Within Boltzmann equation in PBEsol, tetragonal Ag2ZnGeTe4 (I-4) (temperature: 300) (remark: without scattering by electrons) is found to have an average phonon thermal conductivity at room temperature from Boltzmann transport with the PBEsol functional of 2.03 W/(m·K), a smallest principal value of the PBEsol BTE lattice thermal conductivity tensor at room temperature of 2.00 W/(m·K) and a PBEsol-BTE phonon thermal conductivity anisotropy factor (maximum/minimum) at room temperature of 1.02.

Within Boltzmann equation in PBEsol, ilmenite-type ZnTiO3 (temperature: 300) is found to have an average phonon thermal conductivity at room temperature from Boltzmann transport with the PBEsol functional of 5.56 W/(m·K), a smallest principal value of the PBEsol BTE lattice thermal conductivity tensor at room temperature of 4.86 W/(m·K), a PBEsol-BTE phonon thermal conductivity anisotropy factor (maximum/minimum) at room temperature of 1.22, an average phonon linewidth-to-frequency ratio at room temperature from the Boltzmann transport equation with PBEsol of 3.53 % and a κC/(κP + κC) at room temperature (PBEsol phonon BTE) of 10.05 %.

Within Boltzmann equation in PBEsol, tetragonal BeHgSn2As4 (I-42m) (temperature: 300) (remark: without scattering by electrons) is found to have an average phonon thermal conductivity at room temperature from Boltzmann transport with the PBEsol functional of 6.04 W/(m·K), a smallest principal value of the PBEsol BTE lattice thermal conductivity tensor at room temperature of 4.86 W/(m·K) and a PBEsol-BTE phonon thermal conductivity anisotropy factor (maximum/minimum) at room temperature of 1.37.

Within Boltzmann equation in PBEsol, cubic ZrOSe (P2_13) (temperature: 300) is found to have an average phonon thermal conductivity at room temperature from Boltzmann transport with the PBEsol functional of 7.59 W/(m·K), a smallest principal value of the PBEsol BTE lattice thermal conductivity tensor at room temperature of 7.59 W/(m·K), a PBEsol-BTE phonon thermal conductivity anisotropy factor (maximum/minimum) at room temperature of 1.00, an average phonon linewidth-to-frequency ratio at room temperature from the Boltzmann transport equation with PBEsol of 0.70 % and a κC/(κP + κC) at room temperature (PBEsol phonon BTE) of 1.64 %.

In7Te10 (R32) (temperature: 300, grain: 50) was studied in Boltzmann equation in PBEsol, where its average phonon thermal conductivity at room temperature from Boltzmann transport with the PBEsol functional equals 0.29 W/(m·K), its smallest principal value of the PBEsol BTE lattice thermal conductivity tensor at room temperature equals 0.25 W/(m·K), its PBEsol-BTE phonon thermal conductivity anisotropy factor (maximum/minimum) at room temperature equals 1.50, its average phonon linewidth-to-frequency ratio at room temperature from the Boltzmann transport equation with PBEsol equals 4.30 %, its κC/(κP + κC) at room temperature (PBEsol phonon BTE) equals 34.00 % and its average lattice thermal conductivity for a grain size of 50 nm at room temperature (BTE, PBEsol) equals 0.21 W/(m·K).

Within Boltzmann equation in PBEsol, monoclinic CaAl4O7 (C2/c) (temperature: 300) is found to have an average phonon thermal conductivity at room temperature from Boltzmann transport with the PBEsol functional of 5.61 W/(m·K), a smallest principal value of the PBEsol BTE lattice thermal conductivity tensor at room temperature of 4.20 W/(m·K), a PBEsol-BTE phonon thermal conductivity anisotropy factor (maximum/minimum) at room temperature of 1.79, an average phonon linewidth-to-frequency ratio at room temperature from the Boltzmann transport equation with PBEsol of 2.16 % and a κC/(κP + κC) at room temperature (PBEsol phonon BTE) of 13.76 %.

wurtzite CdS (P6_3mc) (temperature: 300) was studied in Boltzmann equation in PBEsol, where its average phonon thermal conductivity at room temperature from Boltzmann transport with the PBEsol functional equals 12.71 W/(m·K), its smallest principal value of the PBEsol BTE lattice thermal conductivity tensor at room temperature equals 12.31 W/(m·K), its PBEsol-BTE phonon thermal conductivity anisotropy factor (maximum/minimum) at room temperature equals 1.10, its average phonon linewidth-to-frequency ratio at room temperature from the Boltzmann transport equation with PBEsol equals 0.78 % and its κC/(κP + κC) at room temperature (PBEsol phonon BTE) equals 0.33 %. In experiments on it, the thermal conductivity is 15.9 W/(m K) (hexagonal, single crystal, 298 K).

tetragonal BaCu2O2 (I4_1/amd) (temperature: 300) was studied in Boltzmann equation in PBEsol, where its average phonon thermal conductivity at room temperature from Boltzmann transport with the PBEsol functional equals 2.10 W/(m·K), its smallest principal value of the PBEsol BTE lattice thermal conductivity tensor at room temperature equals 1.79 W/(m·K), its PBEsol-BTE phonon thermal conductivity anisotropy factor (maximum/minimum) at room temperature equals 1.25, its average phonon linewidth-to-frequency ratio at room temperature from the Boltzmann transport equation with PBEsol equals 5.32 % and its κC/(κP + κC) at room temperature (PBEsol phonon BTE) equals 13.57 %.

Within Boltzmann equation in PBEsol, monoclinic Ga4TiO8 (C2/m) (temperature: 300, grain: 20) is found to have an average phonon thermal conductivity at room temperature from Boltzmann transport with the PBEsol functional of 8.83 W/(m·K), a smallest principal value of the PBEsol BTE lattice thermal conductivity tensor at room temperature of 4.15 W/(m·K), a PBEsol-BTE phonon thermal conductivity anisotropy factor (maximum/minimum) at room temperature of 3.79, an average phonon linewidth-to-frequency ratio at room temperature from the Boltzmann transport equation with PBEsol of 2.64 %, a κC/(κP + κC) at room temperature (PBEsol phonon BTE) of 5.81 % and an average lattice thermal conductivity for a grain size of 20 nm at room temperature (BTE, PBEsol) of 4.26 W/(m·K).

Within Boltzmann equation in PBEsol, tetragonal Sr2MgWO6 (I4/m) (temperature: 300) is found to have an average phonon thermal conductivity at room temperature from Boltzmann transport with the PBEsol functional of 2.01 W/(m·K), a smallest principal value of the PBEsol BTE lattice thermal conductivity tensor at room temperature of 1.91 W/(m·K), a PBEsol-BTE phonon thermal conductivity anisotropy factor (maximum/minimum) at room temperature of 1.16, an average phonon linewidth-to-frequency ratio at room temperature from the Boltzmann transport equation with PBEsol of 5.05 % and a κC/(κP + κC) at room temperature (PBEsol phonon BTE) of 22.84 %.

Within Boltzmann equation in PBEsol, chalcopyrite-type ZnGeP2 (temperature: 300) is found to have an average phonon thermal conductivity at room temperature from Boltzmann transport with the PBEsol functional of 40.63 W/(m·K), a smallest principal value of the PBEsol BTE lattice thermal conductivity tensor at room temperature of 40.57 W/(m·K), a PBEsol-BTE phonon thermal conductivity anisotropy factor (maximum/minimum) at room temperature of 1.00, an average phonon linewidth-to-frequency ratio at room temperature from the Boltzmann transport equation with PBEsol of 0.59 % and a κC/(κP + κC) at room temperature (PBEsol phonon BTE) of 0.56 %. Measurements on it find a thermal conductivity of 0.35 W/(cm K) (chalcopyrite, single crystal).

Sr3Ge2P4 (P21/c) (temperature: 300) was studied in Boltzmann equation in PBEsol, where its average phonon thermal conductivity at room temperature from Boltzmann transport with the PBEsol functional equals 3.82 W/(m·K), its smallest principal value of the PBEsol BTE lattice thermal conductivity tensor at room temperature equals 3.40 W/(m·K), its PBEsol-BTE phonon thermal conductivity anisotropy factor (maximum/minimum) at room temperature equals 1.28, its average phonon linewidth-to-frequency ratio at room temperature from the Boltzmann transport equation with PBEsol equals 1.34 % and its κC/(κP + κC) at room temperature (PBEsol phonon BTE) equals 6.98 %.

Within Boltzmann equation in PBEsol, zircon-type HfSiO4 (temperature: 300, grain: 20) is found to have an average phonon thermal conductivity at room temperature from Boltzmann transport with the PBEsol functional of 19.48 W/(m·K), a smallest principal value of the PBEsol BTE lattice thermal conductivity tensor at room temperature of 18.75 W/(m·K), a PBEsol-BTE phonon thermal conductivity anisotropy factor (maximum/minimum) at room temperature of 1.12, an average phonon linewidth-to-frequency ratio at room temperature from the Boltzmann transport equation with PBEsol of 1.08 %, a κC/(κP + κC) at room temperature (PBEsol phonon BTE) of 1.66 % and an average lattice thermal conductivity for a grain size of 20 nm at room temperature (BTE, PBEsol) of 5.74 W/(m·K). In experiments on HfSiO4 (I41/amd), the thermal conductivity is 13.3 W/(m K) (polycrystal, 97.6% dense, 303 K, laser flash and hot disk).

monoclinic Ag2MgSiTeS3 (Cm) (temperature: 300) was studied in Boltzmann equation in PBEsol, where its average phonon thermal conductivity at room temperature from Boltzmann transport with the PBEsol functional equals 0.70 W/(m·K), its smallest principal value of the PBEsol BTE lattice thermal conductivity tensor at room temperature equals 0.51 W/(m·K), its PBEsol-BTE phonon thermal conductivity anisotropy factor (maximum/minimum) at room temperature equals 1.98, its average phonon linewidth-to-frequency ratio at room temperature from the Boltzmann transport equation with PBEsol equals 7.46 % and its κC/(κP + κC) at room temperature (PBEsol phonon BTE) equals 22.66 %.

Within Boltzmann equation in PBEsol, rhombohedral MgGa10O16 (R3m) (temperature: 300, grain: 20) is found to have an average phonon thermal conductivity at room temperature from Boltzmann transport with the PBEsol functional of 12.00 W/(m·K), a smallest principal value of the PBEsol BTE lattice thermal conductivity tensor at room temperature of 11.80 W/(m·K), a PBEsol-BTE phonon thermal conductivity anisotropy factor (maximum/minimum) at room temperature of 1.05, an average phonon linewidth-to-frequency ratio at room temperature from the Boltzmann transport equation with PBEsol of 1.73 %, a κC/(κP + κC) at room temperature (PBEsol phonon BTE) of 7.75 % and an average lattice thermal conductivity for a grain size of 20 nm at room temperature (BTE, PBEsol) of 3.17 W/(m·K).

monoclinic HgBe2Te3 (Cc) (temperature: 300) was studied in Boltzmann equation in PBEsol, where its average phonon thermal conductivity at room temperature from Boltzmann transport with the PBEsol functional equals 3.80 W/(m·K), its smallest principal value of the PBEsol BTE lattice thermal conductivity tensor at room temperature equals 3.53 W/(m·K), its PBEsol-BTE phonon thermal conductivity anisotropy factor (maximum/minimum) at room temperature equals 1.15, its average phonon linewidth-to-frequency ratio at room temperature from the Boltzmann transport equation with PBEsol equals 1.10 % and its κC/(κP + κC) at room temperature (PBEsol phonon BTE) equals 2.31 %.

rhombohedral Ca3GeN3 (R-3) (temperature: 300) was studied in Boltzmann equation in PBEsol, where its average phonon thermal conductivity at room temperature from Boltzmann transport with the PBEsol functional equals 6.16 W/(m·K), its smallest principal value of the PBEsol BTE lattice thermal conductivity tensor at room temperature equals 5.81 W/(m·K), its PBEsol-BTE phonon thermal conductivity anisotropy factor (maximum/minimum) at room temperature equals 1.09, its average phonon linewidth-to-frequency ratio at room temperature from the Boltzmann transport equation with PBEsol equals 1.78 % and its κC/(κP + κC) at room temperature (PBEsol phonon BTE) equals 5.85 %.

GeS2 (I-42d) (temperature: 300) was studied in Boltzmann equation in PBEsol, where its average phonon thermal conductivity at room temperature from Boltzmann transport with the PBEsol functional equals 4.84 W/(m·K), its smallest principal value of the PBEsol BTE lattice thermal conductivity tensor at room temperature equals 4.26 W/(m·K), its PBEsol-BTE phonon thermal conductivity anisotropy factor (maximum/minimum) at room temperature equals 1.40 and its average phonon linewidth-to-frequency ratio at room temperature from the Boltzmann transport equation with PBEsol equals 0.81 %.

Within Boltzmann equation in PBEsol, kesterite Ag2ZnSnTe4 (temperature: 300) (remark: without scattering by electrons) is found to have an average phonon thermal conductivity at room temperature from Boltzmann transport with the PBEsol functional of 2.26 W/(m·K), a smallest principal value of the PBEsol BTE lattice thermal conductivity tensor at room temperature of 2.22 W/(m·K) and a PBEsol-BTE phonon thermal conductivity anisotropy factor (maximum/minimum) at room temperature of 1.02.

Within Boltzmann equation in PBEsol, monoclinic BiSb3Se6 (P2_1/m) (temperature: 300) is found to have an average phonon thermal conductivity at room temperature from Boltzmann transport with the PBEsol functional of 0.58 W/(m·K), a smallest principal value of the PBEsol BTE lattice thermal conductivity tensor at room temperature of 0.26 W/(m·K), a PBEsol-BTE phonon thermal conductivity anisotropy factor (maximum/minimum) at room temperature of 3.58, an average phonon linewidth-to-frequency ratio at room temperature from the Boltzmann transport equation with PBEsol of 5.32 % and a κC/(κP + κC) at room temperature (PBEsol phonon BTE) of 37.85 %.

gamma-In2Se3 (P6_1) (temperature: 300) was studied in Boltzmann equation in PBEsol, where its average phonon thermal conductivity at room temperature from Boltzmann transport with the PBEsol functional equals 1.09 W/(m·K), its smallest principal value of the PBEsol BTE lattice thermal conductivity tensor at room temperature equals 1.09 W/(m·K), its PBEsol-BTE phonon thermal conductivity anisotropy factor (maximum/minimum) at room temperature equals 1.00, its average phonon linewidth-to-frequency ratio at room temperature from the Boltzmann transport equation with PBEsol equals 3.00 % and its κC/(κP + κC) at room temperature (PBEsol phonon BTE) equals 13.00 %. In the lab, In2Se3 (α) shows a thermal conductivity of 1.05 W/(m K) (300 K).